Cd2SeS (P-4m2, #115) was studied in r2SCAN, where its refractive index for light polarized perpendicular to the c axis equals 2.452 and its refractive index n_c (E ∥ c) equals 2.447. As measured, Cd2SeS (alloy, P63mc) has a refractive index of 2.35 (film, transmission).

Within r2SCAN and r2SCAN+rVV10, MgCdSe2 (I-42d, #122) is found to have a refractive index for light polarized perpendicular to the c axis of 2.269 and a refractive index n_c (E ∥ c) of 2.267.

Within r2SCAN, Mg2InSbO6 (R3, #146) is found to have a refractive index for light polarized perpendicular to the c axis of 1.928 and a refractive index n_c (E ∥ c) of 1.921.

InS (R3m, #160) was studied in r2SCAN, where its refractive index for light polarized perpendicular to the c axis equals 3.131 and its refractive index n_c (E ∥ c) equals 3.327.